Simulation summary

LiRbNa2S2 (P4mm, No. 99); HSE; calculated smallest direct gap: 2.996 eV
HfTa2NbC4 (Pmmm, No. 47), fixed VTa2NbC4 cell; GGA-PBEsol; resistivity at 300 K: 15.4 μΩ cm
Cu2Au (Immm, No. 71); r²SCAN; electron-phonon coupling constant λ: 0.156; electrons' mean free path at 300 K: 32.75 nm
ScPdCuGe2 (I-4m2, No. 119); GGA-PBEsol; bulk modulus: 125 GPa
Ta5Cr (P4/mmm, No. 123); WC; density of states within about 0.2 eV of the Fermi level: 1.279 states/eV per atom
GaSbSSe2 (P3m1, No. 156); HSE06+D3(BJ); energy of formation: -0.45 eV per atom
sulfuric anhydride (Pnma, No. 62); HSE (remark: doubtful: it relaxed to a cell whose proportions differ from the given one's by over 8%); calculated band gap: 2.51 eV
barium triselenide (P-42_1m, No. 113); r²SCAN; lattice constant a: 7.357 Å; lattice constant c: 4.282 Å; density: 5.362 g/cm³; mean distance to the nearest neighbour: 2.630 Å; shortest distance from Ba to another atom: 3.377 Å [observed: a = 7.28, c = 4.25 Å (diffraction), density 5.52 g/cm³ (BaS3 type, X-ray powder diffraction)]
ZrRu4Al3 (P4/mmm, No. 123); MACE-MPA-0 (machine-learned potential); energy of formation: -0.65 eV per atom
MgYAu2Cd2 (P-3m1); MS-PBEl; volume: 21.2 Å³ per atom
KLiAgVTe4 (I-4, No. 82); r²SCAN+SOC; energy of formation: -0.56 eV per atom
LaLi4In (Cmmm, No. 65); HSE; energy of formation: -0.19 eV per atom